| Crystal | Symmetry | System | Method | Remark | Result | expt. |
|---|---|---|---|---|---|---|
| Ge₃N₈SiSn₂ | R3m, #160 | +0.75% uniaxial strain along [0001] | PET-OMat-S (machine-learned potential) | - | direction-averaged lattice contribution to the thermal conductivity at 300 K 9.681 W m-1 K-1; lattice thermal conductivity perpendicular to the c axis at 300 K 9.861 W m-1 K-1; lattice thermal conductivity parallel to c (300 K) 9.320 W m-1 K-1; mean phonon thermal conductivity κph at 300 K, excluding phonon-isotope scattering 9.978 W m-1 K-1 | - |
| delafossite AgAlO2 | R-3m | - | PET-MAD-S 1.6 (machine-learned potential) | - | direction-averaged lattice contribution to the thermal conductivity at 300 K 43.49 W m-1 K-1; lattice thermal conductivity perpendicular to the c axis at 300 K 45.86 W m-1 K-1; lattice thermal conductivity parallel to c (300 K) 38.76 W m-1 K-1; mean phonon thermal conductivity κph at 300 K, excluding phonon-isotope scattering 44.05 W m-1 K-1 | - |
| CdMg₂O₅Zn₂ | R3̄m, #166 | -0.75% uniaxial strain along [1-100] | PET-MAD-S 1.6 (machine-learned potential) | doubtful: the result may have an error that comes from the set-up or the analysis | direction-averaged lattice contribution to the thermal conductivity at 300 K 6.508 W m-1 K-1; lattice thermal conductivity perpendicular to the c axis at 300 K 7.279 W m-1 K-1; lattice thermal conductivity parallel to c (300 K) 4.966 W m-1 K-1; mean phonon thermal conductivity κph at 300 K, excluding phonon-isotope scattering 6.617 W m-1 K-1 | - |
| wurtzite CdS | - | - | PET-OMat-S (machine-learned potential) | - | direction-averaged lattice contribution to the thermal conductivity at 300 K 14.87 W m-1 K-1; lattice thermal conductivity perpendicular to the c axis at 300 K 14.34 W m-1 K-1; lattice thermal conductivity parallel to c (300 K) 15.93 W m-1 K-1; mean phonon thermal conductivity κph at 300 K, excluding phonon-isotope scattering 15.56 W m-1 K-1 | thermal conductivity 15.91 W/(m K) (298 K), thermal conductivity 14 W/(m K) (greenockite, in the basal plane), thermal conductivity 16 W/(m K) (greenockite, along c) |
| 6H-CSi | P6₃mc, #186 | +0.8% biaxial strain in the (0001) plane | PET-OMat-S (machine-learned potential) | - | direction-averaged lattice contribution to the thermal conductivity at 300 K 278.0 W m-1 K-1; lattice thermal conductivity perpendicular to the c axis at 300 K 308.0 W m-1 K-1; lattice thermal conductivity parallel to c (300 K) 218.2 W m-1 K-1; mean phonon thermal conductivity κph at 300 K, excluding phonon-isotope scattering 309.5 W m-1 K-1 | unstrained CSi (6H, P63mc): thermal conductivity 4.9 W/(cm K) (298 K), thermal conductivity 4.9 W/(cm K) (in the basal plane, 298 K), thermal conductivity 273 W/(m K) (single crystal, along c, 300 K, semi-insulating) |
| GeHf₂O₈Si | I4̄m2, #119 | - | DFT (r2SCAN) | - | direction-averaged lattice contribution to the thermal conductivity at 300 K 13.02 W m-1 K-1; lattice thermal conductivity perpendicular to the c axis at 300 K 12.90 W m-1 K-1; lattice thermal conductivity parallel to c (300 K) 13.26 W m-1 K-1; mean phonon thermal conductivity κph at 300 K, excluding phonon-isotope scattering 13.10 W m-1 K-1 | - |
| wakefieldite (O₄VY) | - | - | DFT (r2SCAN) | - | direction-averaged lattice contribution to the thermal conductivity at 300 K 9.338 W m-1 K-1; lattice thermal conductivity perpendicular to the c axis at 300 K 8.222 W m-1 K-1; lattice thermal conductivity parallel to c (300 K) 11.57 W m-1 K-1; mean phonon thermal conductivity κph at 300 K, excluding phonon-isotope scattering 9.348 W m-1 K-1 | thermal conductivity 8.9 W/(m K) (in the basal plane, 295 K, quasi-one-dimensional flash method), thermal conductivity 12.1 W/(m K) (along c, 295 K, quasi-one-dimensional flash method) |
| O₄SnZr | P2₁/c, #14 | - | DFT (r2SCAN) | doubtful: two programs disagree under PBEsol | direction-averaged lattice contribution to the thermal conductivity at 300 K 18.21 W m-1 K-1; mean phonon thermal conductivity κph at 300 K, excluding phonon-isotope scattering 18.58 W m-1 K-1 | - |
| BGa₅Sb₆ | Pmm2, #25 | - | PET-OMAD-S+D3(BJ) (machine-learned potential) | - | direction-averaged lattice contribution to the thermal conductivity at 300 K 14.57 W m-1 K-1; mean phonon thermal conductivity κph at 300 K, excluding phonon-isotope scattering 14.82 W m-1 K-1 | - |
| MgO₂Zn | Cmmm, #65 | at 3 GPa | PET-MAD-S 1.6 (machine-learned potential) | - | direction-averaged lattice contribution to the thermal conductivity at 300 K 26.19 W m-1 K-1; mean phonon thermal conductivity κph at 300 K, excluding phonon-isotope scattering 27.94 W m-1 K-1 | - |
| LiNbO₂ | P6₃/mmc, #194 | - | DFT (r2SCAN) | - | direction-averaged lattice contribution to the thermal conductivity at 300 K 25.06 W m-1 K-1; lattice thermal conductivity perpendicular to the c axis at 300 K 34.55 W m-1 K-1; mean phonon thermal conductivity κph at 300 K, excluding phonon-isotope scattering 25.55 W m-1 K-1 | - |
| rock-salt BaTe | Fm-3m | - | PET-OMAD-S+D3(BJ) (machine-learned potential) | - | direction-averaged lattice contribution to the thermal conductivity at 300 K 9.007 W m-1 K-1; mean phonon thermal conductivity κph at 300 K, excluding phonon-isotope scattering 9.192 W m-1 K-1 | - |